BaGaGe (10-14) surface [#194]
functional: r²SCAN
surface energy σ: 0.52 J/m^2

Ba4SrHf5O15 (01-12) surface [#166]
functional: r²SCAN
surface energy σ: 1.35 J/m^2

BaRhSn4 (112) surface [#63]
functional: RPBE
work function Φ: 3.48 eV

BiInO4 [#109]
functional: r²SCAN
net magnetic moment μ: 0.00 μB/atom

LaRh2Al2 [#129]
functional: r²SCAN
E_form: -0.94 eV atom⁻¹

antimony arsenide [#160]
functional: r2SCAN+D4
mean atomic volume: 25.9 Å^3/atom
measured: SbAs (R-3m): volume 25.35 Å³/atom (diffraction)

La2Ni4CuGe3 [#99]
functional: r²SCAN
remark: the magnetic order is undecided
largest atomic magnetic moment: 0.39 Bohr magnetons
magnetisation μ0M: 0.05 T
magnitude of the spin polarization at the Fermi level: 17 %
FM stabilisation energy against the most favourable competing order: 0.0 meV per magnetic atom

U2Ir3Al [#166]
functional: r²SCAN
density: 17.11 g/cm^3
energy relative to the most stable decomposition products: 21 meV per atom
cohesive energy: 6.81 eV atom⁻¹
DOS at the Fermi level: 0.94 per eV per atom

Ir4Ge [#65]
functional: r²SCAN
net magnetic moment μ: 0.00 μB/atom

GdPdCu4 [#216]
functional: r²SCAN
net magnetic moment μ: 1.25 μB/atom

Cu3AsSe2S2 [#5]
functional: HSE
net magnetic moment μ: 0.00 μB/atom

DyIrGe (101) surface [#62]
functional: RPBE
Ead of C using RPBE: 2.37 eV

Tl2Cu2Hf3Se8 [C2/m]
functional: a search for surface states (r2SCAN)
remark: a narrow gap among heavy atoms, without spin-orbit coupling
semilocal-DFT surface bandgap: 0.80 eV

Cd2P2O7 [C2/c]
functional: HSE
computed band gap Eg: 4.93 eV

Pd2CuIn [#139]
functional: r²SCAN
density: 10.67 g/cm^3
energy relative to the most stable decomposition products: -18 meV per atom
cohesive energy: 4.07 eV atom⁻¹
DOS at the Fermi level: 0.24 per eV per atom

HoCuS2 (100) surface [#62]
functional: r²SCAN
surface energy σ: 0.65 J/m^2

In8As7P [F-43m]
functional: HSE06+D3
mean atomic volume: 27.0 Å^3/atom

Zr3V(P2O7)4 (010) surface [#1]
functional: r²SCAN
surface energy σ: 0.85 J/m^2

BaPdIn [#57]
functional: r²SCAN
E_form: -0.65 eV atom⁻¹

PdInSb [F-43m]
functional: r2SCAN+rVV10
mean atomic volume: 22.3 Å^3/atom

chalcopyrite copper indium sulfide [#122]
functional: the study of doping limits (r2SCAN, against HSE06's band edges)
n-type dopability limit below the conduction-band minimum (CBM): -0.259 eV
p-type Fermi level limit above Ev: -0.15 eV

Ca3Tl2Ge3 (001) surface [#62]
functional: r²SCAN
surface energy σ: 0.56 J/m^2

Ti2TcCo [Fm-3m], (210) surface
functional: r²SCAN
surface energy σ: 2.94 J/m^2

DyAgTe2 (001) surface [#113]
functional: r2SCAN+rVV10
surface energy σ: 0.51 J/m^2

LaCu6 [P21/c]
functional: r²SCAN
mean atomic volume: 14.9 Å^3/atom
measured: volume 15.26 Å³/atom (diffraction)

Ir3Ge4 [#12]
functional: r²SCAN
elongation of the equilibrium crystal shape: 1.17
particle flatness (Wulff model): 1.01
Wulff area ratio A_{hkl}/A_total for the dominant form: 29.2 %
weighted surface energy γ̄ (Wulff shape): 1.35 J/m^2
formation energy of a 5 nm nanoparticle: -0.100 eV atom⁻¹
sphericity (Wulff construction): 0.94

LiTl7Ti8W8O40F8 [#8]
functional: r2SCANh
E_form: -2.58 eV atom⁻¹

TiWB2 [#38]
functional: r²SCAN
E_form: -0.82 eV atom⁻¹

ordered Hf0.5Ti0.5O2 (111) surface [#18]
functional: r²SCAN
remark: about 0.6 eV more on a face of like energy
electron affinity (semilocal DFT): 4.56 eV
ionization potential (semilocal DFT): 7.69 eV

GdGa3 [P63/mmc]
functional: r²SCAN
shear modulus: 48 GPa
E: 119 GPa

KAg15Al16Te8Se24 [#1]
functional: HSEsol
E_form: -0.69 eV atom⁻¹

HgGa4Sb4Te (510) surface [#8]
functional: r2SCAN+rVV10
surface energy σ: 0.58 J/m^2